Task: estimate the r2SCAN meta-GGA result for NiBe3Cd4Sn8P16 (I-4).
Answer: formation energy from the elements -0.2 eV atom⁻¹

Q: What does r²SCAN+rVV10 give for Ba3HgIn (Pmc21)?
A: The average surface energy γ_avg of the Wulff particle is 0.51 J m-2, the Wulff area ratio A_{hkl}/A_total for the dominant form is 24 %, the equilibrium morphology flatness is 1, the elongation ratio of the Wulff shape is 1.01, the equilibrium morphology sphericity is 0.96 and the nanoparticle formation energy (size 5 nm) is -0.267 eV atom⁻¹.

Task: estimate the r²SCAN+rVV10 result for Cu8Cd3RhSn4Te8Se8 (Imm2).
Answer: K0 58 GPa

Task: estimate the HSE06 hybrid DFT result for Ag2GaAlS4 (I-4).
Answer: calculated lowest direct bandgap 2.70 eV, calculated electronic band gap Eg with SOC included 2.69 eV, mass density 4.24 g/cm3 and energy relative to competing phases 1 meV atom⁻¹

Q: What does HSE06 hybrid DFT give for potassium cuprate(III) (Cmcm)?
A: The calculated lowest direct bandgap is 3.40 eV, the mass density is 3.18 g/cm3 and the energy relative to competing phases is -49 meV atom⁻¹.

Task: estimate the r2SCAN meta-GGA result for the (101) surface of Hf3TiN2 (C2/m).
Answer: WF 3.3 eV

Task: estimate the r2SCAN meta-GGA result for Sc3SiS2 (Immm) (remark: 95% if the elements aren't told apart).
Answer: Wulff area ratio A_{hkl}/A_total for the dominant form 62 %

Q: What does r2SCAN meta-GGA give for Cl_{i} in Mg2InSbN4 (Pmn21)?
A: The E_bind (single Cl interstitial) is -3.09 eV, the change in cell volume induced by one extra chlorine atom is 21.5 Å³ and the change in total magnetization of the cell upon insertion of one Cl atom is 1 μB.

Q: What does r²SCAN+rVV10 give for BeCdGe2As4 (I-4)?
A: The formation energy from the elements is -0.1 eV atom⁻¹.

Q: What does r²SCAN+rVV10 give for PbInTe2 (R-3m)?
A: The mass density is 7.53 g/cm3, the energy relative to competing phases is 59 meV atom⁻¹, the cohesive energy of the solid is 3.07 eV atom⁻¹ and the density of states at the Fermi energy is 0.43 per eV per atom.

Task: estimate the r²SCAN+rVV10 result for ZnBeTe2 (I-42d).
Answer: V/N 25 Å³ per atom

Q: What does GGA-PBEsol give for ErAl2Si2 (P-3m1)?
A: The K0 is 85 GPa.

Q: What does r2SCAN meta-GGA give for LiTl3Mo2O8 (P63mc)?
A: The single-particle level of the hole polaron measured from the VBM is 2.20 eV and the hole self-trapping energy is 0.761 eV.

Task: estimate the r2SCAN meta-GGA result for the (110) surface of KAgBiCl5 (C2/c).
Answer: surface energy σ 0.1 J m-2

Task: estimate the DD-r²SCANH with spin-orbit coupling result for pyrochlore Lu2Hf2O7 (Fd-3m).
Answer: calculated band gap 5.1 eV

Q: What does RPBE give for the (112) surface of D022 hafnium trialuminide?
A: The H adsorption energy (RPBE) is -0.42 eV, the RPBE adsorption energy of OH is -1.29 eV and the RPBE adsorption energy of H relative to that of OH is 0.87 eV.

Task: estimate the r²SCAN+rVV10 result for ScBC (P63/mmc).
Answer: formation energy from the elements -0.7 eV atom⁻¹

Task: estimate the r2SCAN meta-GGA result for BaAg2SiTe4 (I222).
Answer: V/N 33 Å³ per atom

Task: estimate the r2SCAN meta-GGA result for the (20-1) surface of Ta2CoSi2 (C2/m).
Answer: WF 4.4 eV

Q: What does r²SCAN+rVV10 give for CdC2O2N2H6I2 (P-1)?
A: The shear modulus μ is 5 GPa and the E is 15 GPa.

Task: estimate the HSE06 hybrid DFT result for LiTaSiO5 (C2/c).
Answer: calculated band gap 5.5 eV

Q: What does HSE06 hybrid DFT give for LaCuSe2 (P3m1)?
A: The calculated band gap is 2.2 eV.

Q: What does r2SCAN meta-GGA give for Ca5RhIn2 (I4/mcm)?
A: The mass density is 3.70 g/cm3, the energy relative to competing phases is 172 meV atom⁻¹, the cohesive energy of the solid is 2.88 eV atom⁻¹ and the density of states at the Fermi energy is 0.71 per eV per atom.

Task: estimate the r2SCAN meta-GGA result for LaMn2Si2 (I4/mmm).
Answer: V/N 18 Å³ per atom
In experiments on it, the volume is 18.03 Å³/atom (diffraction).

Task: estimate the r²SCAN+U result for NiCoV4O12 (C2).
Answer: shear modulus μ 34 GPa and E 88 GPa

Task: estimate the G0W0@r²SCAN result for Mg4CdTe5 (P3m1).
Answer: calculated electronic energy gap Eg in the G0W0 approximation 2.99 eV

Q: What does r2SCAN meta-GGA give for In3AsTe2 (Immm)?
A: The formation energy from the elements is -0.3 eV atom⁻¹.

Q: What does HSE06 with spin-orbit coupling where it matters, at 300 K give for In2GeS4 (C2/m)?
A: The m*_DOS,h (HSE06) is 1.25 m₀.

Task: estimate the r2SCAN meta-GGA result for CaZn2Ga (Amm2).
Answer: V/N 19 Å³ per atom

Q: What does r2SCAN meta-GGA give for NiV15Si8O56 (R3)?
A: The K0 is 68 GPa.

Q: What does rev-vdW-DF2 give for PtGa8Ge3Br32 (C2/m)?
A: The total magnetic moment per atom is 0.0 μ_B/atom.

Task: estimate the r2SCAN meta-GGA result for the (210) surface of La3HgN (Pm-3m).
Answer: surface energy σ 0.9 J m-2